Calculated properties

Experimentally, Cd0.8Zn0.2O (alloy, Fm-3m) has an optical gap of 2.52 eV (film, Optical gap). We ran HSE06 on Cd4ZnO5 (cadmium zinc oxide) (space group I-4, #82) and found that its calculated band gap Eg is 1.14 eV.